Computed values

[r2SCAN0] PdSi7O16 in C2 (remark: the magnetic order is undecided): largest site-resolved magnetic moment = 0.76 μ_B, magnetisation μ0M = 0.06 T, FM stabilisation energy against the most favourable competing order = 0.0 meV per magnetic atom
[r2SCAN] ZnGeAsP in I212121: total (electronic + ionic) dielectric constant ε0 for screening of a point charge = 13.4
[r2SCAN] AuHf2Sb3 in P-4m2: bulk modulus K = 107 GPa
[r2SCAN] SrZn4Ge3 in P4/mmm, (112) surface: surface energy σ = 0.75 J/m2
[r2SCAN] GaMg2AsN4 in Pmn21: density = 4.40 g/cm³, energy above the lowest-energy combination of other phases = 14 meV/atom, E_coh per atom = 4.18 eV per atom
[r2SCAN] AlSc2Si in Amm2: formation energy = -0.66 eV per atom
[r2SCAN+rVV10] CoSn2 (cobalt distannide) in I4/mcm: average volume per atom = 17.9 A^3/atom [observed: volume = 18.42 Å³/atom (diffraction)]
[r2SCAN+rVV10] Al2CS in R-3m: theoretical band-gap energy = 2.79 eV
[r2SCAN] calcite-type chromium(III) borate: bulk modulus K = 215 GPa
[HSE06] GaInN2 in I-42d: formation energy = -0.21 eV per atom
[HSE06] In2AgAsSe2 in I-4m2: average volume per atom = 28.3 A^3/atom
[HSE06] RuAsSe in P21/c: theoretical band-gap energy = 1.23 eV